Simulation summary

Q: What does DFT (PBEsol) give for Mg7Ga in Fm-3m?
A: The mean density of states in a window of roughly ±0.2 eV centred on E_F is 0.430 states/eV per atom, the Voigt–Reuss–Hill shear modulus is 20.68 GPa, the Hill-averaged Young's modulus is 52.79 GPa, the elastic tensor component C11 is 56.27 GPa, the elastic tensor component C12 is 30.79 GPa and the elastic tensor component C44 is 28.62 GPa.

Q: What does LAK give for ZrSiCSn in P3m1?
A: The mean density of states in a window of roughly ±0.2 eV centred on E_F is 0.480 states/eV per atom and the Fermi-surface average of v_F is 3.104 10⁵ m/s.

Q: What does v2-sregTM give for SrRu2GeAs in I4mm (under biaxial strain of +3% in the (001) plane)?
A: The mean density of states in a window of roughly ±0.2 eV centred on E_F is 0.473 states/eV per atom.

Task: estimate the DFT-LDA result for Hf3NbC4 in Cmmm.
Answer: mean density of states in a window of roughly ±0.2 eV centred on E_F 0.218 states/eV per atom

Task: estimate the DFT-LDA result for CaZn2GaAl in Imm2.
Answer: mean density of states in a window of roughly ±0.2 eV centred on E_F 0.356 states/eV per atom

Q: What does PBEsol+SOC give for Ni7Cu in Fm-3m (lattice parameters set to Ni7Ag values)?
A: The mean density of states in a window of roughly ±0.2 eV centred on E_F is 1.516 states/eV per atom, the highest spin moment of any atom is 0.610 μ_B and the largest single-atom μ_orb (magnitude) is 0.055 μ_B.

Task: estimate the SCAN result for WRh3 in Pm-3m.
Answer: mean density of states in a window of roughly ±0.2 eV centred on E_F 0.619 states/eV per atom and Fermi-surface average of v_F 4.352 10⁵ m/s

Q: What does TM give for V8Au in I4/mmm?
A: The mean density of states in a window of roughly ±0.2 eV centred on E_F is 1.011 states/eV per atom.

Q: What does optB86b-vdW give for Sc2MoZn in P4/mmm?
A: The mean density of states in a window of roughly ±0.2 eV centred on E_F is 1.218 states/eV per atom and the Fermi-surface average of v_F is 3.430 10⁵ m/s.

Task: estimate the DFT (PBEsol) result for Au in Fm-3m (+0.75% uniaxial strain along [111]).
Answer: mean density of states in a window of roughly ±0.2 eV centred on E_F 0.285 states/eV per atom, Fermi-surface average of v_F 13.37 10⁵ m/s, direction-averaged Drude plasma frequency 8.948 eV, basal-plane Drude plasma energy ħω_p 8.978 eV, c-axis unscreened plasma energy 8.888 eV and orientationally averaged ρλ figure of merit 8.354 10⁻¹⁶ Ω m²
Experimentally, unstrained Au (Fm-3m) has a plasma energy of 9.1 eV (Drude model parameter), a plasma energy of 9 eV (approximate, Drude plasma energy) and a plasma energy of 8.45 eV (Drude fit to optical data).

Q: What does mBEEF give for TaZrB4 in P6/mmm?
A: The mean density of states in a window of roughly ±0.2 eV centred on E_F is 0.218 states/eV per atom.

Task: estimate the DFT (PBEsol) result for CoCuAl2 in P4/mmm (lattice parameters set to TiCuAl2 values).
Answer: mean density of states in a window of roughly ±0.2 eV centred on E_F 0.650 states/eV per atom, Fermi-surface average of v_F 4.360 10⁵ m/s, spin polarization near E_F -17.45 %, highest spin moment of any atom 0.402 μ_B, direction-averaged Drude plasma frequency 5.456 eV and basal-plane Drude plasma energy ħω_p 4.936 eV

Q: What does DFT (PBEsol) give for IrPdCuAl in F-43m (uniaxially strained by +1% along [110])?
A: The mean density of states in a window of roughly ±0.2 eV centred on E_F is 0.377 states/eV per atom, the Fermi-surface average of v_F is 5.407 10⁵ m/s, the strain energy E_s is 0.864 meV per atom and the stress along the uniaxial loading direction (positive for tension) is 2.150 GPa.

Q: What does r2SCAN meta-GGA give for Co7Al in Fm-3m (+1.5% uniaxial strain along [001], other dimensions held)?
A: The mean density of states in a window of roughly ±0.2 eV centred on E_F is 0.675 states/eV per atom, the spin polarization near E_F is -63.66 %, the highest spin moment of any atom is 1.924 μ_B, the strain energy E_s is 1.634 meV per atom and the stress along the uniaxial loading direction (positive for tension) is 3.158 GPa.

Q: What does HSE06 hybrid DFT give for Zr2Nb2CN3 in Cmmm?
A: The mean density of states in a window of roughly ±0.2 eV centred on E_F is 0.268 states/eV per atom.

Q: What does r2SCAN meta-GGA give for CaTi2N3 in Immm?
A: The mean density of states in a window of roughly ±0.2 eV centred on E_F is 0.379 states/eV per atom, the direction-averaged Drude plasma frequency is 2.893 eV and the orientationally averaged ρλ figure of merit is 20.69 10⁻¹⁶ Ω m².

Q: What does r2SCAN meta-GGA give for Y4AsS3 in I4/mmm?
A: The mean density of states in a window of roughly ±0.2 eV centred on E_F is 0.393 states/eV per atom.

Q: What does rMS-RPBEl give for 1T-HfTe2?
A: The mean density of states in a window of roughly ±0.2 eV centred on E_F is 0.245 states/eV per atom and the Fermi-surface average of v_F is 4.153 10⁵ m/s.

Q: What does r2SCAN meta-GGA give for WMo in Fd-3m?
A: The mean density of states in a window of roughly ±0.2 eV centred on E_F is 0.486 states/eV per atom, the direction-averaged Drude plasma frequency is 7.489 eV, the orientationally averaged ρλ figure of merit is 8.236 10⁻¹⁶ Ω m² and the E − E(Cmmm) is -2.57 meV per atom.

Q: What does HSE06 hybrid DFT give for ZrPb2 in Cmcm?
A: The mean density of states in a window of roughly ±0.2 eV centred on E_F is 0.290 states/eV per atom.

Q: What does OFR2 give for ZrReSi in P-62m?
A: The mean density of states in a window of roughly ±0.2 eV centred on E_F is 0.282 states/eV per atom.

Q: What does r2SCAN meta-GGA give for TaNb2Mn in Immm?
A: The mean density of states in a window of roughly ±0.2 eV centred on E_F is 0.569 states/eV per atom and the Fermi-surface average of v_F is 5.321 10⁵ m/s.

Task: estimate the r2SCAN meta-GGA result for Cd3Zn2Sn in P4/mmm (remark: doubtful).
Answer: mean density of states in a window of roughly ±0.2 eV centred on E_F 0.367 states/eV per atom

Q: What does DFT (PBEsol) give for V5Mo2 in I4/mmm (at a pressure of 2.5 GPa)?
A: The mean density of states in a window of roughly ±0.2 eV centred on E_F is 1.160 states/eV per atom.

Task: estimate the HSE06 hybrid DFT result for V3W5 in Im-3m (lattice parameters set to Nb3W5 values).
Answer: mean density of states in a window of roughly ±0.2 eV centred on E_F 0.657 states/eV per atom

Task: estimate the DFT-LDA result for ZrPd2Ag in I4/mmm.
Answer: mean density of states in a window of roughly ±0.2 eV centred on E_F 0.373 states/eV per atom and Fermi-surface average of v_F 5.430 10⁵ m/s

Q: What does DFT-LDA give for Mg4La in I4/m?
A: The mean density of states in a window of roughly ±0.2 eV centred on E_F is 0.485 states/eV per atom.

Task: estimate the DFT-LDA result for Cu3Ga2Al in P4/mmm (lattice parameters set to Ni3Ga2Al values).
Answer: mean density of states in a window of roughly ±0.2 eV centred on E_F 0.311 states/eV per atom

Q: What does HSE12s give for MgTa2Sn in P4/mmm (on the lattice of MgZr2Sn)?
A: The mean density of states in a window of roughly ±0.2 eV centred on E_F is 0.453 states/eV per atom and the Fermi-surface average of v_F is 4.619 10⁵ m/s.

Q: What does DFT (PBEsol) give for HfTa2N in P4/nmm?
A: The mean density of states in a window of roughly ±0.2 eV centred on E_F is 0.641 states/eV per atom, the Voigt–Reuss–Hill shear modulus is 81.70 GPa, the Hill-averaged Young's modulus is 218.9 GPa, the elastic tensor component C11 is 295.0 GPa, the elastic tensor component C12 is 197.9 GPa and the elastic tensor component C13 is 177.0 GPa.

Task: estimate the DFT (PBEsol) result for IrGe in P2_13 (lattice parameters set to CoGe values).
Answer: mean density of states in a window of roughly ±0.2 eV centred on E_F 0.101 states/eV per atom

Task: estimate the DFT (PBEsol) result for VNi in P21/m.
Answer: mean density of states in a window of roughly ±0.2 eV centred on E_F 1.221 states/eV per atom, Fermi-surface average of v_F 2.493 10⁵ m/s, Voigt–Reuss–Hill shear modulus 93.69 GPa, Hill-averaged Young's modulus 247.0 GPa, isotropic Poisson ratio (VRH) 0.318 and polycrystalline longitudinal elastic wave velocity v_l 6.655 km s⁻¹